First-principles data

formula; symmetry; theory; remark; bulk elastic modulus [GPa]; observed
CeB₆; Pm3̄m; vdW-DF-cx; -; 174; bulk modulus = 166 GPa (simple cubic hexaboride, 300 K, x-ray diffraction under pressure)
monoclinic EuPO₄; -; revPBE; -; 78; bulk modulus = 127 GPa (polycrystal)
δ-MoN; P6₃mc; DFT (PBE); -; 333; bulk modulus = 335 GPa (hexagonal delta, powder, synchrotron XRD in diamond-anvil cell)
CuAs2O4; P42/mbc; optB88-vdW, Reuss's bound, as under hydrostatic pressure; -; 31; -
bixbyite In₂O₃; -; SCAN; -; 172; bulk modulus = 184 GPa (powder, synchrotron XRD in diamond anvil cell at room temperature)
LiCaAlF6; P-31c; BLYP; -; 64; -
TlSe-type TlInSe₂; -; r2SCAN meta-GGA; -; 28; -
aluminate sodalite Ca₄Al₆WO₁₆; I4̄3m; HSE06+D3; D3 may have made this false; 92; Ca4Al6WO16 (sodalite type): bulk modulus = 59 GPa
natalyite (NaVSi₂O₆); -; vdW-DF2; -; 110; bulk modulus = 114.7 GPa (single crystal, single-crystal XRD in diamond-anvil cell to 11 GPa)
Au; -; r²SCAN+D3; -; 166; bulk modulus = 173 GPa (fcc)
perovskite KNiF3; Pm-3m; HSE06 hybrid DFT; -; 82; bulk modulus = 85.07 GPa (cubic perovskite, 298 K, adiabatic, from single-crystal elastic constants, ultrasonic pulse)
CsCl-type TmCd; Pm3̄m; B3LYP; -; 60; -